ZrPtSi (space group F4̄3m) was studied in DFT-r2SCAN, where its E_form equals -1.1 eV atom⁻¹.
Within DFT-PBE, cubic perovskite NaMgF₃ is found to have an E_form of -3.1 eV atom⁻¹. In experiments on NaMgF3 (Pnma), the formation enthalpy is -1716 kJ/mol (298 K).
Within DFT-r2SCAN, Au₂GaAlO₄ (space group P3̄m1) (remark: doubtful: it includes the strain energy of another functional's geometry) is found to have an E_form of -1.7 eV atom⁻¹.
Within DFT-r2SCAN, KNbO₃ (space group Pm3̄m) (remark: doubtful: it includes the strain energy of another functional's geometry) is found to have an E_form of -2.8 eV atom⁻¹. In experiments on KNbO3 (orthorhombic perovskite, Amm2), the formation enthalpy is -1336 kJ/mol (powder, 298 K, oxide melt solution calorimetry with thermochemical cycle).
Within LAK, Mn2FeNi3 (space group Pmmm) (remark: doubtful: it includes the strain energy of another functional's geometry) is found to have an E_form of -0.1 eV atom⁻¹.
Within DFT-PBE, Ta2VN3 (space group P-6) is found to have an E_form of -1.1 eV atom⁻¹.
Within DFT-PBE, ordered NiGe₀.₂₅Si₀.₇₅ (space group R3) (remark: doubtful: it includes the strain energy of another functional's geometry) is found to have an E_form of -0.3 eV atom⁻¹.
HfSi₃CGe₃ (space group Pmm2) was studied in SCAN (remark: doubtful: it includes the strain energy of another functional's geometry), where its E_form equals 0.1 eV atom⁻¹.
HfZrSnTe₆ (space group P3m1) was studied in LAK (remark: doubtful: it includes the strain energy of another functional's geometry), where its E_form equals -0.6 eV atom⁻¹.
ordered SnS₁.₂₅Se₀.₇₅ (space group Cm) (Cm site ordering, fraction of unlike pairs = 54%) was studied in r2SCAN+D3(BJ) (remark: doubtful: it includes the strain energy of another functional's geometry), where its E_form equals -0.5 eV atom⁻¹.
SnSi2CGe2 (space group P3m1) was studied in PW91 (remark: doubtful: it includes the strain energy of another functional's geometry), where its E_form equals 0.5 eV atom⁻¹.
MnNi4 (space group R-3m) was studied in MACE-MPA-0 (machine-learned potential), where its E_form equals 0.0 eV atom⁻¹.
Within PET-OMat-S (machine-learned potential), HfAg3 (space group P63/mmc) is found to have an E_form of 0.1 eV atom⁻¹.
Within MACE-MPA-0 (machine-learned potential), In₂GaFeTe₆ (space group P6̄m2) is found to have an E_form of -0.1 eV atom⁻¹.
Within rev-vdW-DF2, HgZnSSe (space group R3m) is found to have an E_form of -0.4 eV atom⁻¹.
Within DFT (LDA), ordered HfS₀.₅Se₁.₅ (space group P3m1) (remark: doubtful: it includes the strain energy of another functional's geometry) is found to have an E_form of -1.4 eV atom⁻¹.